Compound, Space group, Case, Method, Remark, Maximum zone-center phonon frequency (no LO-TO splitting) [1/cm], expt.
Rb2PtC2, "P-3m1, No. 164", -, DFT (PBEsol), without LO-TO splitting, 1791, "highest zone-centre phonon 1833 cm⁻¹ (powder, Raman)"
Al2AsP, P3m1, -, PET-OMAD-S (machine-learned potential), without LO-TO splitting, 410, -
Ru3Rh, "P-6m2, No. 187", -, DFT (PBEsol), without LO-TO splitting, 271, -
AlWCN, "P3m1, No. 156", -, DFT (PBEsol), without LO-TO splitting, 760, -
ordered GaP0.5As0.5, "P-4m2, No. 115", -, DFT (PBEsol), without LO-TO splitting, 358, -
fluorite-type LaH2, Fm-3m, +3% biaxial strain in the (001) plane, DFT (PBE), without LO-TO splitting, 919, -
6H-SiC, P63mc, +1.6% uniaxial strain along [0001], DFT (PBEsol), without LO-TO splitting, 906, "unstrained SiC (3-layer polytype, F-43m): highest zone-centre phonon 795 cm⁻¹ (Raman)"
Heusler LiPd2Ge, -, -, DFT (PBEsol), without LO-TO splitting, 407, -
wurtzite ZnO, -, -1% [0001] uniaxial strain, DFT (PBEsol), without LO-TO splitting, 533, "unstrained ZnO (P63mc): highest zone-centre phonon 551.7 cm⁻¹ (single crystal, 10 K, inelastic neutron scattering)"
rock-salt KCl, -, -, DFT-LDA, without LO-TO splitting, 162, highest zone-centre phonon 145.4 cm⁻¹
γ-TiAl, P4/mmm, -, DFT (r2SCAN), without LO-TO splitting, 310, -
InAl2As3, "I-4m2, No. 119", -, DFT (PBEsol), without LO-TO splitting, 367, -
LaZn, Pm-3m, at 2 GPa, DFT (PBEsol), without LO-TO splitting, 131, -
LiMg2P2, I4/mmm, -, DFT (PBEsol), without LO-TO splitting, 345, -
ordered Hf0.25Zr0.75N, "P4/mmm, No. 123", -, DFT (PBEsol), without LO-TO splitting, 529, -
cubic Laves phase Au2Pb, -, -, DFT (PBEsol), without LO-TO splitting, 185, -
wurtzite AlN, -, under biaxial strain of -1.5% in the (0001) plane, DFT (PBEsol), without LO-TO splitting, 728, "AlN (F-43m): highest zone-centre phonon 646 cm⁻¹ (film, infrared spectroscopic ellipsometry)"
MgHgS2, P-4m2, -, DFT (PBEsol), without LO-TO splitting, 346, -
rock-salt CdO, -, -, DFT (PBEsol), without LO-TO splitting, 253, "highest zone-centre phonon 262 cm⁻¹ (rocksalt, infrared measurements)"
fluorite-type PtAl2, Fm-3m, "+4.5% biaxial strain in the (110) plane, other dimensions held", PET-OMAD-S (machine-learned potential), without LO-TO splitting, 252, -
WGeSi, "Fdd2, No. 43", -, DFT (PBEsol), without LO-TO splitting, 342, -
W2Ag, "P-3m1, No. 164", -, EAM (force field), without LO-TO splitting, 198, -
ScAlP2, P-4m2, -, PET-MAD-S 1.6 (machine-learned potential), without LO-TO splitting, 392, -
Zr2CN, P4/mmm, -, DFT (PBEsol), without LO-TO splitting, 522, -
ordered Ta0.5Nb0.5N, "Pmm2, No. 25", -, DFT (PBEsol), without LO-TO splitting, 588, -
ZrTi2HfN4, P4mm, -, DFT (PBEsol), without LO-TO splitting, 631, -
hcp Ag, "P63/mmc, No. 194", at p = 1.5 GPa, SCC-DFTB (tight binding), without LO-TO splitting, 108, -
KNa2Sb, Fm-3m, -, DFT (PBEsol), without LO-TO splitting, 146, -
HfTaVC2, R3m, -, SevenNet-0 (machine-learned potential), without LO-TO splitting, 671, -
fluorite-type CoSi2, "Fm-3m, No. 225", "+1.5% [001] uniaxial strain, lateral dimensions fixed", GFN1-xTB (tight binding), without LO-TO splitting, 326, -
LiZnN, F-43m, -, DFT-LDA, without LO-TO splitting, 498, -
M'-YTaO4, "P2/c, No. 13", -, DFT (PBEsol), without LO-TO splitting, 803, "highest zone-centre phonon 818 cm⁻¹ (M' (modified monoclinic), powder, Raman-active modes only, Raman spectroscopy)"